WMoS4 (P-6m2) by PBE0@PBE -> calculated smallest valence-to-conduction band gap at the same k-point 2.925 eV [lab value: WMoS4 (alloy, P63/mmc): smallest direct gap = 1.85 eV (photoluminescence)]
SnPbSTe (No. 12), under uniaxial strain of +1% in the [010] direction by HSE06 hybrid DFT -> calculated smallest valence-to-conduction band gap at the same k-point 0.515 eV
MoWTe4 (No. 187) by GW (G0W0@LDA) -> calculated smallest valence-to-conduction band gap at the same k-point 1.321 eV
AlGaCu2S4 (No. 82), +0.75% isotropic strain within the (001) plane by DFT (PBE) -> calculated smallest valence-to-conduction band gap at the same k-point 1.009 eV
zinc monoselenide (No. 186) by HSE06@PBE -> calculated smallest valence-to-conduction band gap at the same k-point 2.129 eV [lab value: ZnSe (zincblende, F-43m): band gap = 2.7 eV (298 K)]
Ga2SeS (No. 160), pressurized to 4.5 GPa by PBE+D3(BJ) -> calculated smallest valence-to-conduction band gap at the same k-point 1.214 eV
SnSiO4 (No. 65) by AM05 -> calculated smallest valence-to-conduction band gap at the same k-point 1.601 eV
2H delafossite copper indium oxide, shear strain of +3.6% between the [11-20] and [0001] directions by PBE0 -> calculated smallest valence-to-conduction band gap at the same k-point 3.182 eV
MgCdZnO3 (P3m1), +0.75% uniaxial strain along [1-100] by DFT (PBE) -> calculated smallest valence-to-conduction band gap at the same k-point 0.991 eV
cubic aluminium arsenide, +0.5% isotropic strain within the (001) plane by HSE06@PBE -> calculated smallest valence-to-conduction band gap at the same k-point 2.460 eV [lab value: unstrained AlAs (F-43m): smallest direct gap = 3.1 eV]
SnHfCa2O6 (No. 25) by r2SCAN meta-GGA -> calculated smallest valence-to-conduction band gap at the same k-point 3.951 eV
ZrHf2SiO8 (No. 115), at the lattice parameters of Hf2ZrTiO8 by DFT (PBE) -> calculated smallest valence-to-conduction band gap at the same k-point 1.357 eV
TiSi3O8 (No. 42), at the lattice parameters of GeSi3O8 by DFT (PBE) -> calculated smallest valence-to-conduction band gap at the same k-point 4.422 eV
Al2Ga3InP6 (No. 6), under uniaxial strain of +1% in the [010] direction by WC -> calculated smallest valence-to-conduction band gap at the same k-point 1.465 eV
SnPtS2Se2 (P2/m) by DFT-LDA -> calculated smallest valence-to-conduction band gap at the same k-point 0.498 eV
AlGa2As3 (No. 156), -1.5% isotropic strain within the (0001) plane by WC -> calculated smallest valence-to-conduction band gap at the same k-point 0.703 eV